{"formula": "Rb2PdH4", "sg": "P4_2/mnm", "xc": "r²SCAN", "E_f [eV/atom]": -0.35}
{"formula": "AgInSeTe", "sg": "R3m", "xc": "r²SCAN", "cell length a [Å]": 4.483, "lattice parameter c [Å]": 21.60}
{"formula": "clinopyroxene NaScGe2O6", "case": "(0 0 1) surface plane, film 10.7 angstroms in thickness", "xc": "r²SCAN", "ionization potential (IP) [eV]": 6.16}
{"formula": "chalcopyrite copper aluminum selenide", "case": "Ni_Cu, sublattice concentration 1/16", "xc": "r²SCAN", "substitutional energy [eV]": 0.62}
{"formula": "Mn2Ga2Se5", "sg": "P-3m1", "case": "nanosheet, 2 ML", "xc": "rVV10", "remark": "not the ground state", "energy of cleavage [J m⁻²]": 0.35}
{"formula": "ordered Sc0.5Ga0.5N", "sg": "Cm", "xc": "HSE", "cell length a [Å]": 11.39, "lattice parameter b [Å]": 3.384, "lattice parameter c [Å]": 6.069, "calculated density [g/cc]": 4.752, "⟨dNN⟩ [Å]": 1.978, "lattice parameter β (conventional cell) [deg]": 121.5}
{"formula": "AgAl", "sg": "P4/mmm", "case": "(1 0 0) surface plane, film 12.8 angstroms in thickness", "xc": "GGA-PBEsol", "density of states N(E) averaged over approximately EF ± 0.2 eV [states/eV per atom]": 0.318}
{"formula": "CaTaNO2", "sg": "Pmc2_1", "xc": "GGA-PBEsol", "calculated E_gap [eV]": 1.38, "expt.": "CaTaNO2 (alloy, Pnma): band gap = 2.44 eV"}
{"formula": "Sc5As4Se", "sg": "I4/m", "xc": "GGA-PBEsol", "density of states N(E) averaged over approximately EF ± 0.4 eV [states/eV per atom]": 0.234}
{"formula": "Zr2InSn", "sg": "P4/mmm", "case": "Cd_In, sublattice concentration 1/8", "xc": "r²SCAN", "substitutional energy [eV]": 0.28}
{"formula": "In3Al2P3Sb2", "sg": "Cm", "xc": "evGW@r2SCAN", "calculated largest spacing between adjacent energy levels near the Fermi level [eV]": 1.222, "calculated energy of the lowest unoccupied state relative to the highest occupied state [eV]": 1.222}
{"formula": "TaW2Mo", "sg": "Fm-3m", "case": "(1 1 0) surface plane, film 6.7 angstroms in thickness", "xc": "EAM (force field)", "surface energy σ [J m⁻²]": 2.33}
{"formula": "AlVO4", "sg": "Cmcm", "case": "(110) surface, 4.5 Å film", "xc": "WC", "calculated direct gap Eg,dir [eV]": 1.962}
{"formula": "Co2PdNi2", "case": "(10-11) film, about 9 Å thick (on the ordered crystal's own axes), with Pt for the outermost Pd", "xc": "r²SCAN", "magnetic moment per atom [μB per atom]": 1.11}
{"formula": "Sr2PtPd3Ga4", "sg": "P-4m2", "case": "neutral Ga vacancy (site 3 of 3), 30-atom cell, from the pure elements", "xc": "HSE", "remark": "doubtful: it includes the strain energy of another functional's geometry", "energy of formation [eV]": 1.52}
{"formula": "MgLaAu4Zn2", "sg": "R-3m", "case": "(10-10) surface, 6.4 Å film", "xc": "GGA-PBEsol", "surface energy σ [J m⁻²]": 1.07}